Be2CaN2 [#164] / PET-MAD-S 1.6 (machine-learned potential) / formation energy: -1.2 eV per atom
Al3As2Sb [#44], uniaxially strained by +1.6% along [100] / LDA / lowest optical phonon at the zone centre (negative if imaginary): 76.94 cm⁻¹
VS2, sheet, with the lattice vectors of VSe2 / PBE / ionization energy: 5.7 eV
TiZrSr2O6 [#123] / SevenNet-0 (machine-learned potential) / volume: 14 Å³ per atom
Tl2SnCl6 [Fm-3m], +1.6% biaxial strain in the (110) plane / PBE / density: 4.432 g/cm³ / mean distance to the nearest neighbour: 2.701 Å / shortest distance from Tl to its first shell of neighbours: 3.504 Å / longest distance from Tl to its first shell of neighbours: 3.838 Å / strain normal to the (110) plane: -0.956 %
Sb2SeTe2, sheet, uniaxial Δa/a0 = -0.75%, with a the shortest lattice vector / r2SCAN / calculated band gap: 0.9 eV
AlBaSi [#187] / r2SCAN / lattice constant a: 4.302 Å / lattice constant c: 5.211 Å / density: 3.825 g/cm³ / mean distance to the nearest neighbour: 2.856 Å / shortest distance from Al to its first shell of neighbours: 2.484 Å / longest distance from Al to its first shell of neighbours: 2.484 Å
HfSi3O8 [#115], P = 12 GPa / HSE06@PBE / calculated smallest direct gap: 5.979 eV
TaSe2, sheet, uniaxial Δa/a0 = +0.75%, with a the shortest lattice vector / PBEsol / lowest optical phonon at the zone centre (negative if imaginary): 134.4 cm⁻¹
SnGeSi2O8 [#1], uniaxially strained by -0.75% along [001] / PBE / volume: 18 Å³ per atom
TaWMo2Se8 [Cm], +1.5% uniaxial strain along [010] / PBE+D3(BJ) / lattice constant a: 25.84 Å / lattice constant b: 3.367 Å / lattice constant c: 5.735 Å / density: 8.111 g/cm³ / mean distance to the nearest neighbour: 2.541 Å / shortest distance from Ta to its first shell of neighbours: 2.566 Å
Zn2SSe [P3m1], at 1 GPa / r2SCAN+D3(BJ) / calculated smallest direct gap: 2.133 eV
LiVNBr [P-6m2] / PBE+D3(BJ) / calculated band gap: 0.0 eV
Cu2InGaO4 [P-3m1] / AM05+U / elastic constant C33: 394.9 GPa / elastic constant C44: 19.64 GPa / Poisson's ratio (Hill average): 0.366 / longitudinal speed of sound in a polycrystal: 5.542 km/s / transverse speed of sound in a polycrystal: 2.547 km/s / elastic Debye temperature: 370.1 K
Nb5V2Ni6 [R-3m] / PBE / magnetic moment: 0.0 μB per atom
VLiCs2S4 [#70] / PBEsol / volume: 30 Å³ per atom; vs measured: volume = 29.98 Å³/atom (diffraction)
MoNbTi2C4 [#10] / PBE / volume: 10 Å³ per atom
AlInCu2O5 [#194] / PBEsol / magnetic moment: 0.2 μB per atom
Ta4Co7Ag [C2/m] / LDA / density of states within about 0.4 eV of the Fermi level: 1.334 states/eV per atom
Zr2SbAs3S12 [#6] / PBE / calculated smallest direct gap: 0.913 eV
LiNbO3-type ZnGeO3 [#161], (0001) in-plane biaxial strain of -2% / PBEsol / lattice constant a: 4.934 Å / lattice constant c: 13.30 Å / density: 6.607 g/cm³ / mean distance to the nearest neighbour: 1.881 Å / shortest distance from O to its first shell of neighbours: 1.863 Å / longest distance from O to its first shell of neighbours: 1.952 Å
TiSiC2 [#186] / PBEsol (remark: doubtful) / hole mass (harmonic mean over directions): 1.564 m_e
Ni12Ho2P7 [#174] / PBE / formation energy: -0.8 eV per atom
ScNO4 [#141] / PBEsol / lowest optical phonon at the zone centre (negative if imaginary): 51.71 cm⁻¹ / mean electronic relative permittivity: 4.212 / long-wavelength refractive index (mean over directions): 2.052 / birefringence (extraordinary less ordinary index): 0.295